DFT-PBEsol predicts that Ca3Ni7Si2 (R-3m) has a C33 of 214.8 GPa, a C44 of 53.87 GPa, an isotropic Poisson ratio (VRH) of 0.291, a vL (polycrystal) of 5.708 km s⁻¹, a S-wave velocity of the polycrystalline material of 3.098 km s⁻¹ and a Debye temperature from elastic constants of 423.8 K. DFT-PBEsol gives tetragonal Zr3In2Al (P4/mmm, No. 123) a C33 of 158.8 GPa, a C44 of 87.97 GPa, an isotropic Poisson ratio (VRH) of 0.280, a vL (polycrystal) of 4.994 km s⁻¹, a S-wave velocity of the polycrystalline material of 2.760 km s⁻¹ and a Debye temperature from elastic constants of 334.9 K. DFT-PBEsol gives hexagonal Y3PtZn3Si2 (P-62m, No. 189) a C33 of 162.7 GPa, a C44 of 85.12 GPa, an isotropic Poisson ratio (VRH) of 0.266, a vL (polycrystal) of 4.951 km s⁻¹, a S-wave velocity of the polycrystalline material of 2.794 km s⁻¹ and a Debye temperature from elastic constants of 349.1 K. DFT-PBEsol gives tetragonal LaY2Sc2 (P4/mbm, No. 127) a C33 of 63.91 GPa, a C44 of 30.81 GPa, an isotropic Poisson ratio (VRH) of 0.270, a vL (polycrystal) of 3.930 km s⁻¹, a S-wave velocity of the polycrystalline material of 2.206 km s⁻¹ and a Debye temperature from elastic constants of 236.8 K. DFT-PBEsol gives Ti4C3Ge (P63/mmc) a C33 of 371.0 GPa, a C44 of 159.7 GPa and an isotropic Poisson ratio (VRH) of 0.198. vdW-DF-cx gives tetragonal RbClF (I4/mmm, No. 139) a C33 of 71.89 GPa, a C44 of 5.37 GPa, an isotropic Poisson ratio (VRH) of 0.305, a vL (polycrystal) of 3.562 km s⁻¹, a S-wave velocity of the polycrystalline material of 1.888 km s⁻¹ and a Debye temperature from elastic constants of 216.0 K. DFT-HSE06 gives hexagonal Hf2Si (P-62m, No. 189) a C33 of 210.3 GPa, a C44 of 111.2 GPa, an isotropic Poisson ratio (VRH) of 0.232, a vL (polycrystal) of 4.927 km s⁻¹, a S-wave velocity of the polycrystalline material of 2.911 km s⁻¹ and a Debye temperature from elastic constants of 359.9 K. DFT-PBEsol predicts that tetragonal Rh3Pt (I4/mmm, No. 139) (remark: doubtful: it relaxed to a cell whose proportions differ from the given one's by over 8%) has a C33 of 452.5 GPa, a C44 of 188.6 GPa, an isotropic Poisson ratio (VRH) of 0.274, a vL (polycrystal) of 5.784 km s⁻¹, a S-wave velocity of the polycrystalline material of 3.228 km s⁻¹ and a Debye temperature from elastic constants of 445.4 K. DFT-PBEsol predicts that LaIrSb (P-62m) has a C33 of 168.8 GPa, a C44 of 52.03 GPa, an isotropic Poisson ratio (VRH) of 0.337, a vL (polycrystal) of 3.970 km s⁻¹, a S-wave velocity of the polycrystalline material of 1.970 km s⁻¹ and a Debye temperature from elastic constants of 233.3 K. DFT-r2SCAN gives C40 TaSi2 (P6422, No. 181) a C33 of 494.1 GPa, a C44 of 148.6 GPa, an isotropic Poisson ratio (VRH) of 0.189, a vL (polycrystal) of 6.647 km s⁻¹, a S-wave velocity of the polycrystalline material of 4.119 km s⁻¹ and a Debye temperature from elastic constants of 555.6 K. In the lab, it shows a C33 of 476.7 GPa (at room temperature, by resonant ultrasound spectroscopy), a C44 of 143.7 GPa (resonant ultrasound spectroscopy), a Poisson's ratio of 0.1892 (single crystal, resonant ultrasound spectroscopy) and a Debye temperature of 552 K (from elastic constants by resonant ultrasound spectroscopy). DFT-r2SCAN predicts that tetragonal Ga2TeSe4 (I4/m, No. 87) has a C33 of 85.35 GPa, a C44 of 18.23 GPa, an isotropic Poisson ratio (VRH) of 0.137, a vL (polycrystal) of 3.132 km s⁻¹, a S-wave velocity of the polycrystalline material of 2.031 km s⁻¹ and a Debye temperature from elastic constants of 221.5 K. DFT-r2SCAN predicts that tetragonal Pd2ZrSi2 (I4/mmm, No. 139) has a C33 of 277.7 GPa, a C44 of 66.85 GPa, an isotropic Poisson ratio (VRH) of 0.341, a vL (polycrystal) of 5.804 km s⁻¹, a S-wave velocity of the polycrystalline material of 2.854 km s⁻¹ and a Debye temperature from elastic constants of 380.3 K. DFT-r2SCAN gives rhombohedral Cs3RbGd4Se8 (R-3m, No. 166) a C33 of 70.27 GPa, a C44 of 22.36 GPa, an ω_max(Γ) of the simulation cell of 168.3 cm^-1, a maximum local spin moment of 7.026 Bohr magnetons, a mixing enthalpy with respect to R-3m RbGdSe2 and R-3m CsGdSe2 of 4.292 meV atom⁻¹ and an isotropic Poisson ratio (VRH) of 0.250. DFT-PBEsol gives Ti3NbC2N2 (R3m) a C33 of 519.4 GPa, a C44 of 221.0 GPa, an isotropic Poisson ratio (VRH) of 0.222, a vL (polycrystal) of 9.612 km s⁻¹, a S-wave velocity of the polycrystalline material of 5.749 km s⁻¹ and a Debye temperature from elastic constants of 881.9 K. DFT-PBEsol gives hexagonal Hf3Zr3GaBi2 (P-62m, No. 189) a C33 of 152.8 GPa, a C44 of 67.94 GPa, an ω_max(Γ) of the simulation cell of 269.4 cm^-1, a mixing enthalpy with respect to P-62m Hf6GaBi2 and P-62m Zr6GaBi2 of -41.83 meV atom⁻¹, an isotropic Poisson ratio (VRH) of 0.287 and a vL (polycrystal) of 4.184 km s⁻¹. DFT-PBEsol predicts that rhombohedral ScInS2 (R-3m, No. 166) has a C33 of 111.0 GPa, a C44 of 28.60 GPa, an isotropic Poisson ratio (VRH) of 0.257, a vL (polycrystal) of 4.736 km s⁻¹, a S-wave velocity of the polycrystalline material of 2.707 km s⁻¹ and a Debye temperature from elastic constants of 321.5 K.